Computed values

AgPtZn₂ in Pmmm by optB88-vdW -> mean atomic volume 15.4 Å³ per atom
GaLaTeSe in Pmc2₁ by LMBJ -> electron effective mass 0.66 m_e
CdSiF₆ in R-3, -2% biaxial strain parallel to (10-10) by PBEsol (remark: without LO-TO splitting) -> highest optical phonon frequency at Γ 693 cm^-1
In₄As₃Bi in P-43m by PBEsol -> mean atomic volume 30.5 Å³ per atom
RuW₂Nb₂C₅ in P3m1 by PET-OMat-S (machine-learned potential) -> B_0 312 GPa
YSeO₃F in P2₁/m by HSE06 -> theoretical E_g 5.62 eV
ZnWO4 in P2/c by PBEsol -> low-frequency dielectric constant 19.0 [lab value: static permittivity = 15 (microwave permittivity)]
PtSn₂Hf₂S₁₀ in P-3m1 by r2SCAN+rVV10 -> theoretical density 5.608 g/cm3, avg. NN distance r_NN 2.521 Å, lattice parameter a 3.621 Å, c lattice constant 28.94 Å, average distance from the Hf site to its 6 nearest neighbors 2.540 Å
Zn₂BeSe₂Te in P3m1 by PBEsol -> formation enthalpy -0.57 eV atom⁻¹
PtZr₃Se₈ in P-3m1 by HSE06+D3(BJ) (remark: without LO-TO splitting) -> highest optical phonon frequency at Γ 285 cm^-1
InSbO₃ in R3m by PBEsol on HSE06 bands + spin-orbit coupling -> μ_n (directional avg., T = 300 K) 54.53 cm2/V·s, basal-plane electron mobility at 300 K 53.94 cm2/V·s, c-axis electron mobility μ_n (300 K) 55.71 cm2/V·s
SnZn₂Cd₃ in P4/mmm by PBEsol (remark: doubtful) -> average DOS within approximately ±0.2 eV of the Fermi level 0.371 states/eV per atom
Pt4Ni6LiAu in I4/mmm by MACE-MPA-0 (machine-learned potential) -> shear modulus (VRH average) 73.70 GPa, VRH Young's modulus 192.6 GPa, elastic stiffness coefficient c11 247.8 GPa, elastic stiffness coefficient c12 137.3 GPa, elastic stiffness coefficient c13 133.9 GPa, elastic stiffness coefficient c33 200.1 GPa
LaTaO4 in Cmc21, -1.5% biaxial strain in the (100) plane by SG4 -> theoretical minimum direct band gap 3.172 eV
ScAl3N4 in Pm, +2% biaxial strain in the (100) plane by HSE06+BSE -> refractive index at 589 nm including excitonic effects 2.417
Cs3RbS2 in P-4m2 by PBEsol -> minimum optical phonon frequency ω_min at the Γ point (imaginary modes negative) 39.08 cm^-1, one-third of the trace of the high-frequency dielectric tensor 3.559, mean phonon thermal conductivity κ_ph at a temperature of 300 K 1.107 W m-1 K-1, lattice contribution to the thermal conductivity normal to the c axis at 300 K 1.125 W m-1 K-1, c-axis κ_lat at 300 K 1.069 W m-1 K-1, isotropic average of the lattice thermal conductivity tensor at 300 K in the absence of isotopic disorder 1.107 W m-1 K-1
Mn₂CaP₂ in P-3m1, +1.5% uniaxial deformation along [0001], cell otherwise fixed by HSE06 -> largest on-site spin moment 4.522 μ_B [lab value: unstrained Mn2CaP2 (P-3m1): ordered moment = 4.2 μB (single crystal, for Mn, 6 K, single-crystal neutron diffraction)]
GaAlLi₂Se₄ in I-4 by SOGGA11 -> harmonic mean of the directional hole effective masses 0.638 m_e
TmBi2O4Br in P4/mmm by MACE-MPA-0 (machine-learned potential) -> mean atomic volume 17.5 Å³ per atom [lab value: volume = 16.95 Å³/atom (diffraction)]
Cd₂Ca₃P₄ in C2/m by HSE06 -> minimum optical phonon frequency ω_min at the Γ point (imaginary modes negative) 65.27 cm^-1
Zn2TiGeO6 in R3 by r²SCAN -> mean atomic volume 9.8 Å³ per atom
Sr₂Ge (distrontium germanide) in Fm-3m by r²SCAN -> theoretical minimum direct band gap 0.557 eV
HfIrGe in P-6m2 by RPA@r2SCAN -> formation enthalpy -0.80 eV atom⁻¹
Cu₂SrO₂ in I4₁/amd, +1.6% uniaxial deformation along [110], cell otherwise fixed by r2SCAN+D4 (remark: doubtful: the differences between the cells may be largely numerical noise or rounding) -> one-third of the trace of the high-frequency dielectric tensor 5.538
GaSrB₂S₂O₄ in P-1 by SevenNet-0 (machine-learned potential) (remark: doubtful: it relaxed to a cell whose proportions differ from the given one's by over 8%) -> aggregate shear-wave velocity V_S 2.936 km/s, Debye temperature from elastic constants 400.4 K
Sc4Nb3Se in Cmmm by PBEsol (remark: without LO-TO splitting) -> highest optical phonon frequency at Γ 300 cm^-1
Mg2CdZnSe4 in P-4m2, +2% biaxial strain in the (110) plane, other dimensions held by MACE-MPA-0 (machine-learned potential) -> strain-induced change in total energy 6.416 meV per atom, mean in-plane normal stress in the tension-positive convention 1.823 GPa
Na4HgSb2 in R-3m by r²SCAN (remark: doubtful) -> electron effective mass 0.20 m_e
K₃O₄F in I4/mmm by r²SCAN -> lattice parameter a 3.826 Å, c lattice constant 18.82 Å, theoretical density 2.414 g/cm3, avg. NN distance r_NN 1.965 Å
Bi₄Sb₂S₃ in P-3m1, +1.5% biaxial strain parallel to (0001) by DD-r2SCANH -> theoretical minimum direct band gap 0.819 eV
Ga₅In₃Se₅S₃ in P3m1, at 4 GPa by HSE06+D3(BJ) -> minimum optical phonon frequency ω_min at the Γ point (imaginary modes negative) 21.89 cm^-1
Au₃Ag₅V₂ in Amm2 by PBEsol (remark: doubtful) -> formation enthalpy 0.10 eV atom⁻¹